First-principles data

According to rSCAN, Pb2FeTaO6 [Pmm2] (+1% biaxial strain in the (010) plane) (remark: not the ground state) has an electronic DOS in a window of about ±0.2 eV centered on the Fermi energy of 0.051 states/eV per atom, a spin polarisation in the vicinity of the Fermi level of -32.05 % and a maximum local spin moment of 4.111 μB. Measurements on unstrained Pb2FeTaO6 (alloy, R3m) find an ordered moment of 3.08 μB (for Fe, 10 K, neutron powder diffraction).
According to PBEsol+D3, CdZnSSe [P3m1] ((0001) in-plane biaxial strain of -0.75%) has an electron band mass of 0.10 m_0.
According to DFT-PBEsol, pyrite-type SnO2 ((111) in-plane biaxial strain of -1%) has an electron band mass of 0.10 m_0. When unstrained SnO2 (P42/mnm) is measured, the electron mass is 0.3 m_e (density-of-states).
At the DFT-PBE level, Y3Cr3Co5Sn4 [P63mc] shows an enthalpy of formation of -0.22 eV per atom.
According to PET-OMat-S (machine-learned potential), HfTi3N4 [Cmmm] ((100) in-plane biaxial strain of +3%) has a total energy per atom referenced to zero strain of 27.30 meV per atom and an average in-plane stress (tensile positive) of 14.07 GPa.
At the DFT-PBEsol level, Ti2CN [R-3m] ((0001) in-plane biaxial strain of +1%) shows a volume per atom of 9.7 Å3/atom.
According to DFT (LDA), TiCu [P-6m2] ((0001) in-plane biaxial strain of -1.6%) has a volume per atom of 12.9 Å3/atom. Experimentally, unstrained TiCu (P4/mmm) has a volume of 14.08 Å³/atom (diffraction).
According to DFT (LDA), Cd5HgS6 [P3m1] (sheared by +2.25% between the [0001] and [11-20] axes) has a hole conductivity effective mass (directional harmonic mean) of 0.217 m_0, a total energy per atom referenced to zero strain of 0.581 meV per atom and a shearing stress (τ) of 0.337 GPa.
According to PBE+D3(BJ), 1T-HfSe2 ((0001) in-plane biaxial strain of +0.8%) has a unit-cell edge length a of 3.745 Å, a lattice constant c of 6.059 Å, a ρ of 7.591 g/cm^3, an average nearest-neighbour interatomic distance of 2.673 Å, a shortest Hf–neighbor distance in the first coordination shell of 2.673 Å and a longest Hf–X distance (X = first-shell neighbor) of 2.673 Å. In the lab, unstrained HfSe2 (P-3m1) shows a density of 7.46 g/cm³. In the lab, unstrained HfSe2 (hexagonal, P-3m1) shows a = 3.75 Å.
According to AM05, cubic CuRh2O4 (uniaxial strain ε = -0.75% along [110]) has a net spin moment of 0.07 μ_B/atom.
According to DFT-PBE, InGaAlP3 [Imm2] has a longitudinal wave velocity of the polycrystalline aggregate of 5.862 km/s, a transverse acoustic velocity vT in polycrystalline form of 3.364 km/s and a Debye characteristic temperature from elastic data of 392.8 K.
At the DFT-PBE level, OsRuAs4 [P2/m] (uniaxial [001] strain of +1.5%, laterally clamped) shows a computed E_gap of 0.42 eV.